{"formula": "rhenium ditelluride (ReTe₂)", "case": "freestanding sheet", "xc": "PBEsol", "remark": "without LO-TO splitting", "highest zone-center phonon frequency [cm-1]": 230}
{"formula": "cadmium oxide (CdO)", "sg": "P4/nmm, #129", "experiment": "CdO (rocksalt, Fm-3m): highest zone-centre phonon 262 cm⁻¹ (infrared measurements)", "xc": "PBE+D3(BJ)", "remark": "without LO-TO splitting", "highest zone-center phonon frequency [cm-1]": 448}
{"formula": "GeSe", "case": "sheet", "xc": "r2SCAN", "remark": "without LO-TO splitting", "highest zone-center phonon frequency [cm-1]": 286}
{"formula": "CdZn4S5", "sg": "I-4m2", "xc": "Stillinger-Weber (force field)", "remark": "without LO-TO splitting", "highest zone-center phonon frequency [cm-1]": 464}
{"formula": "HfZrN₂", "sg": "P4/mmm, #123", "case": "at 9 GPa", "xc": "SevenNet-0 (machine-learned potential)", "remark": "without LO-TO splitting", "highest zone-center phonon frequency [cm-1]": 395}
{"formula": "cubic zirconium nitride", "case": "+1.5% biaxial strain in the (001) plane", "xc": "AM05", "remark": "without LO-TO splitting", "highest zone-center phonon frequency [cm-1]": 512}
{"formula": "HfBiCl", "case": "freestanding sheet, +3% biaxial strain in its plane", "xc": "PET-OMat-S (machine-learned potential)", "remark": "without LO-TO splitting", "highest zone-center phonon frequency [cm-1]": 247}
{"formula": "barium zirconate (BaZrO₃)", "sg": "P4mm, #99", "case": "at 8 GPa", "experiment": "BaZrO3 (cubic perovskite, Pm-3m) at ambient pressure: highest zone-centre phonon 516 cm⁻¹ (single crystal, infrared reflectivity with Kramers-Kronig analysis)", "xc": "AM05", "remark": "without LO-TO splitting", "highest zone-center phonon frequency [cm-1]": 562}
{"formula": "zinc telluride (ZnTe)", "sg": "P6₄22, #181", "case": "+1.5% biaxial strain in the (0001) plane", "experiment": "unstrained ZnTe (zinc blende, F-43m): highest zone-centre phonon 177 cm⁻¹ (single crystal, 300 K, off-resonance Raman)", "xc": "LDA", "remark": "without LO-TO splitting", "highest zone-center phonon frequency [cm-1]": 203}
{"formula": "InGaO₃", "sg": "R3̄, #148", "case": "+2% biaxial strain in the (0001) plane", "xc": "PBE+D3(BJ)", "remark": "without LO-TO splitting", "highest zone-center phonon frequency [cm-1]": 602}
{"formula": "InAlP₂", "sg": "P4̄m2, #115", "xc": "PW91", "remark": "without LO-TO splitting", "highest zone-center phonon frequency [cm-1]": 407}
{"formula": "lanthanum copper oxysulfide (LaCuOS)", "sg": "P4/nmm, #129", "case": "+3% uniaxial strain along [110], other dimensions held", "xc": "PBEsol", "remark": "without LO-TO splitting", "highest zone-center phonon frequency [cm-1]": 460}